First-principles data

In2Si2O7 (P21/m) was studied in SevenNet-0 (machine-learned potential), where its volume equals 12.3 Å³ per atom. Experimentally, In2Si2O7 (C2/m) has a volume of 11.89 Å³/atom (300 K, diffraction).

HfZr3S3Se5 (#8) was studied in HSE06+D3, where its volume equals 25.0 Å³ per atom.

Within PET-OMAD-S (machine-learned potential), the zinc lead mercury sulfide ZnPbHg6S8 (#6) is found to have a volume of 25.4 Å³ per atom.

Within r²SCAN, ordered Al0.5Ga0.5N (#156) is found to have a volume of 10.9 Å³ per atom.

β-SrGeP2O8 was studied in PBEsol, where its volume equals 12.2 Å³ per atom. In experiments on SrGeP2O8 (C2/c), the volume is 12.17 Å³/atom (293 K, diffraction).

Within PET-OMat-S (machine-learned potential), chalcopyrite AgGaS2 (I-42d) is found to have a volume of 22.1 Å³ per atom. Measurements on AgGaS2 (I-42d) find a volume of 21.30 Å³/atom (diffraction).

Within SOGGA, Ag2HgSnSe4 (Pmn21) (+1% uniaxial strain along [001]) is found to have a volume of 27.1 Å³ per atom. As measured, unstrained Ag2HgSnSe4 (Pmn21) has a volume of 27.13 Å³/atom (diffraction).

In3B3N4P2 (#38) was studied in rev-vdW-DF2, where its volume equals 15.6 Å³ per atom.